{"formula": "WSSe", "sg": "No. 164", "xc": "GFN1-xTB (tight binding)", "calculated band gap [eV]": 1.45, "lab value": "WSSe (P3m1): optical gap 1.89 eV (film, 1 layer, 4 K, reflectance contrast and photoluminescence)"}
{"formula": "tin lead telluride Sn3PbTe4", "sg": "No. 221", "xc": "rSCAN", "calculated band gap [eV]": 0.17}
{"formula": "ZrCoBi", "sg": "F-43m", "case": "+0.75% uniaxial strain along [110]", "xc": "GW (G0W0 from PBE)", "calculated band gap [eV]": 1.18}
{"formula": "Ca3NAs", "sg": "No. 62", "case": "biaxially strained by +0.5% in the (010) plane", "xc": "PBE0@PBE", "calculated band gap [eV]": 2.58}
{"formula": "zinc-blende AlP", "sg": "F-43m", "xc": "B3LYP", "calculated band gap [eV]": 2.97, "lab value": "band gap 2.5 eV (300 K)"}
{"formula": "alpha-tin(II) oxide", "sg": "No. 129", "case": "biaxially strained by -1.6% in the (100) plane", "xc": "PBE+D3(BJ)", "calculated band gap [eV]": 0.00, "lab value": "unstrained SnO (P4/nmm): band gap 0.7 eV (indirect, approximate)"}
{"formula": "SC16 copper monobromide", "xc": "AM05", "remark": "doubtful: the gap is so narrow that the bands may be crossed or inverted", "calculated band gap [eV]": 0.11, "lab value": "CuBr (cubic, F-43m): band gap 2.94 eV (293 K)"}
{"formula": "WMoS2Se2", "sg": "P-6m2", "xc": "GW (G0W0 from LDA)", "remark": "doubtful", "calculated band gap [eV]": 0.95, "lab value": "WMoS2Se2 (alloy, P63/mmc): optical gap 1.74 eV (nanostructure, UV-Vis absorbance)"}
{"formula": "molybdenum chromium arsenide MoCrAs4", "sg": "No. 3", "xc": "LDA", "calculated band gap [eV]": 0.00}
{"formula": "platinum thallium silicide Pt5TlSi", "sg": "No. 123", "xc": "AM05", "calculated band gap [eV]": 0.00}
{"formula": "calcium disilicide (CaSi2)", "sg": "No. 62", "xc": "optB88-vdW", "calculated band gap [eV]": 0.17, "lab value": "CaSi2 (6-layer polytype, R-3m): band gap 0 eV (metallic, no gap)"}
{"formula": "Co4HfZrSi4", "sg": "P4/mmm", "case": "+3.6% uniaxial strain along [110]", "xc": "GGA-PBEsol", "calculated band gap [eV]": 0.00}
{"formula": "Ta-Co compound TaCo7", "sg": "No. 123", "case": "cell parameters taken from MnCo7", "xc": "LDA", "calculated band gap [eV]": 0.00}
{"formula": "SnGeSiN4", "sg": "No. 8", "xc": "GGA-PBEsol", "calculated band gap [eV]": 1.10}
{"formula": "gallium aluminum arsenide Ga3AlAs4", "sg": "No. 25", "case": "biaxially strained by +2% in the (100) plane", "xc": "GGA-PBE", "calculated band gap [eV]": 0.18, "lab value": "Ga0.75Al0.25As (alloy, F-43m): band gap 1.81 eV (film, 300 K, direct, reflectivity)"}
{"formula": "chromic iodide (CrI3)", "case": "two-dimensional structure", "xc": "HSE", "calculated band gap [eV]": 2.03}
{"formula": "1T-hafnium(IV) selenide", "sg": "No. 164", "xc": "PBE+D3(BJ)", "calculated band gap [eV]": 0.27, "lab value": "band gap 1.1 eV"}
{"formula": "AgGaTe2", "sg": "P-4m2", "case": "at 1 GPa", "xc": "GGA-PBE", "calculated band gap [eV]": 0.00, "lab value": "AgGaTe2 (chalcopyrite, I-42d) at ambient pressure: band gap 1.32 eV (298 K, direct)"}
{"formula": "Mo3WSe2Te6", "sg": "No. 156", "case": "[0001] axis strained uniaxially by -0.75%", "xc": "HSE06@PBE", "calculated band gap [eV]": 0.70}
{"formula": "hafnium vanadium sulfide HfVS4", "sg": "No. 164", "xc": "GGA-PBE", "calculated band gap [eV]": 0.00}
{"formula": "Fe-Co-Ni compound Fe8Co7Ni", "sg": "No. 123", "case": "biaxially strained by -1% in the (001) plane", "xc": "WC", "calculated band gap [eV]": 0.00}
{"formula": "cubic perovskite magnesium metastannate", "case": "at p = 10 GPa", "xc": "GLLB-SC", "calculated band gap [eV]": 4.37, "lab value": "MgSnO3 (phase not stated): optical gap 3.38 eV (film, direct allowed, spray-deposited from 1:1 Mg:Sn solution, annealed at 500 C, Tauc plot)"}
{"formula": "yttrium trichloride (YCl3)", "sg": "No. 176", "xc": "WC", "calculated band gap [eV]": 3.98}
{"formula": "digallium trisulfide (Ga2S3)", "sg": "No. 44", "xc": "WC", "calculated band gap [eV]": 1.30, "lab value": "Ga2S3 (Cc): band gap 3.2 eV"}